{"compound": "Zr", "space_group": "Fm-3m", "method": "PBEsol", "volume [Å³ per atom]": 22, "experiment": "Zr (Im-3m): volume = 23.72 Å³/atom (diffraction)"}
{"compound": "rhombohedral Ba₃Ta₂O₈", "space_group": "R-3m", "method": "PBE", "formation energy [eV per atom]": -3.1}
{"compound": "orthorhombic MgSiN₂", "system": "neutral magnesium self-interstitial, 32-atom supercell, referenced to the pure elements", "method": "r²SCAN+rVV10", "remark": "doubtful: it includes the strain energy of another functional's geometry", "formation energy [eV]": 7.4}
{"compound": "orthorhombic CSi₇", "space_group": "Amm2", "system": "neutral vacant carbon site, 32-site supercell", "method": "PBE", "density of states within about 0.4 eV of the Fermi level [states/eV per atom]": 0.209}
{"compound": "Ge4Te3Se", "system": "sheet", "method": "vdW-DF-cx", "remark": "doubtful: it includes the strain energy of another functional's geometry", "formation energy [eV per atom]": 0.0}
{"compound": "monoclinic Co₃Ni₃P₂As₄", "space_group": "Cm", "system": "neutral cobalt-on-phosphorus antisite defect (next to 3 Co and 2 Ni), 24-site supercell", "method": "PBEsol", "density of states within about 0.4 eV of the Fermi level [states/eV per atom]": 0.583, "spin polarisation near the Fermi level [%]": -19.59, "net spin moment of the cell [μB]": 3.1, "largest spin moment on one atom [μB]": 1.723}
{"compound": "monoclinic Sb₄SSeTe₄", "space_group": "C2/m", "system": "two-dimensional (2D) nanosheet, 2-layer slab", "method": "PBE+D3(BJ)", "electron affinity [eV]": 4.3}
{"compound": "orthorhombic NbMo₂", "space_group": "Fmmm", "method": "PET-MAD-S 1.6 (machine-learned potential)", "lowest optical phonon at the zone centre (negative if imaginary) [cm⁻¹]": 121.7}
{"compound": "Li4NH", "space_group": "I41/a", "system": "(001) surface, 9.8 Å film", "method": "HSE06@PBE", "electron affinity [eV]": 1.3}
{"compound": "Si3C", "space_group": "P-4m2", "method": "GFN1-xTB (tight binding)", "remark": "doubtful: the cell and its end members may not have kept one structure", "energy of mixing from C and Si in the Fd-3m structure [meV/atom]": 243.8}
{"compound": "CuPt-ordered Ga₂AsSb", "system": "neutral hydrogen at an interstitial site, 28-site supercell", "method": "PBE+D3(BJ)", "density of states within about 0.4 eV of the Fermi level [states/eV per atom]": 0.114}
{"compound": "L12 Ag₃Au", "method": "PET-OMAD-S (machine-learned potential)", "volume [Å³ per atom]": 17}
{"compound": "Cu5Zn2", "space_group": "R-3m", "system": "(11-20) surface, 5.3 Å film", "method": "r2SCAN", "remark": "doubtful: it includes the strain energy of another functional's geometry", "surface energy [J/m²]": 1.5}
{"compound": "trigonal GaAl₂As₂Sb", "space_group": "P3m1", "system": "neutral antimony-on-gallium antisite defect, 24-atom supercell, referenced to the pure elements", "method": "PBEsol", "remark": "doubtful", "formation energy [eV]": 1.8}
{"compound": "rhombohedral Co₂CrFe₃O₈", "space_group": "R-3m", "method": "SevenNet-0 (machine-learned potential)", "remark": "not the ground state", "shear modulus (Hill average) [GPa]": 47.15, "Young's modulus (Hill average) [GPa]": 125.7, "highest zone-centre vibration of the computed cell [cm⁻¹]": 626.7, "energy of mixing from CoFe2O4 and CoCr2O4 in the Fd-3m structure [meV/atom]": 6.898, "Poisson's ratio (Hill average)": 0.333, "longitudinal speed of sound in a polycrystal [km/s]": 6.160}
{"compound": "MgCd4HgSe4S2", "space_group": "Cm", "method": "SevenNet-0 (machine-learned potential)", "volume [Å³ per atom]": 28}
{"compound": "Al2Cd", "space_group": "I4/mmm", "system": "(100) surface, 9.1 Å film", "method": "PBEsol", "remark": "doubtful: it includes the strain energy of another functional's geometry", "surface energy [J/m²]": 0.8}
{"compound": "rhombohedral CdGePAs", "space_group": "R3m", "system": "sulfur on the arsenic site, 1-in-7 replacement", "method": "LDA", "density of states within about 0.4 eV of the Fermi level [states/eV per atom]": 0.343}
{"compound": "MoTe₂", "system": "neutral vacant tellurium site in a sheet, supercell of 36 atoms, under tellurium-rich conditions", "method": "LDA", "formation energy [eV]": 2.6}
{"compound": "tetragonal Ti₄O₅ (100)", "space_group": "I4/m", "system": "13.3 Å thick", "method": "CHGNet 0.3.0 (machine-learned potential)", "surface energy [J/m²]": 0.5}
{"compound": "hexagonal InTe", "space_group": "P-6m2", "system": "two-dimensional (2D) nanosheet, 2-layer slab", "method": "SCAN", "hole mass (harmonic mean over directions) [m_e]": 1.893}
{"compound": "Ta2HfNbCo6Ga2", "space_group": "P3m1", "method": "AM05", "volume [Å³ per atom]": 13}
{"compound": "MoPt", "space_group": "Pmma", "method": "PBE", "density of states within about 0.2 eV of the Fermi level [states/eV per atom]": 0.746, "mean Fermi velocity [10⁵ m/s]": 3.647}
{"compound": "wurtzite InP", "space_group": "P6₃mc", "method": "HSE06@PBE", "calculated smallest direct gap [eV]": 1.171, "experiment": "InP (P63mc): band gap = 1.42 eV (nanostructure, 300 K, photoluminescence)"}
{"compound": "trigonal Ga₃Al₅As₈", "space_group": "P3m1", "system": "tin on the gallium site (site 2 of 3), 1-in-9 replacement", "method": "PBE", "substitution energy [eV]": 1.3}
{"compound": "SrCaFe4As4", "space_group": "Cmmm", "method": "PBE", "formation energy [eV per atom]": -0.5}
{"compound": "wurtzite CdS", "system": "neutral vacant sulfur site, 36-site supercell", "method": "r²SCANh", "calculated widest gap near the Fermi level [eV]": 2.862, "calculated gap between filled and empty levels [eV]": 2.862, "experiment": "undoped CdS (P63mc): band gap = 2.5 eV"}
{"compound": "awaruite (Ni₃Fe)", "system": "(111) face, 10.2 Å thick", "method": "vdW-DF-C09", "density of states within about 0.2 eV of the Fermi level [states/eV per atom]": 0.867, "spin polarisation near the Fermi level [%]": -62.19, "largest spin moment on one atom [μB]": 2.923}
{"compound": "rhombohedral CdSnTe₂ (11-20)", "space_group": "R-3m", "system": "4.4 Å thick", "method": "PBE", "ionization energy [eV]": 4.9}
{"compound": "orthorhombic Hf₂SnGeO₈", "space_group": "Immm", "method": "PBE", "formation energy [eV per atom]": -2.6}
{"compound": "Bi2O2Te", "space_group": "I4/mmm", "system": "(101) surface, 7.6 Å film", "method": "PBE+D3(BJ)", "ionization energy [eV]": 4.3}
{"compound": "L10 FePt", "space_group": "P4/mmm", "method": "MACE-MPA-0 (machine-learned potential)", "formation energy [eV per atom]": -0.2, "experiment": "formation enthalpy = -45.9 kJ/mol (give or take 0.02)"}